Eu2 Se3 Zn1 [I4/mmm] was studied in rev-vdW-DF2, where its formation energy from the elements equals -1.47 eV/atom. Within GGA-PBEsol, Cl5 I1 Li6 [Cmmm] is found to have a cell volume per atom of 18.2 Å³ per atom. Within PET-OMat-S (machine-learned potential), Ni3 Ru3 Ti1 W1 [Pmm2] is found to have a bulk modulus K of 239 GPa. Within PET-MAD-S 1.6 (machine-learned potential), P2 S3 Ti3 [P-62m] (biaxially strained by -1% in the (0001) plane) is found to have an elastic strain energy of 3.870 meV atom⁻¹ and a mean biaxial stress (tension positive) of -3.702 GPa. Within PBE+U, Co1 Cu2 O5 Sr2 [C2] is found to have a formation energy from the elements of -1.83 eV/atom. Measurements on unstrained Co (P63/mmc) find a volume of 11.08 Å³/atom (diffraction). Within EAM (force field), α-Co [P63/mmc] (+2% axial strain in the [0001] direction) is found to have a cell volume per atom of 11.3 Å³ per atom. Ge3 Si7 [Cm] (+2% biaxial strain in (100), no Poisson relaxation) was studied in PBE0@PBE, where its computed Eg (direct) equals 2.098 eV. Al1 Ga1 P1 Sb1 [Pmm2] was studied in GGA-PBE, where its lowest Γ-point phonon frequency excluding acoustic modes (imaginary reported as negative) equals 75.85 cm-1.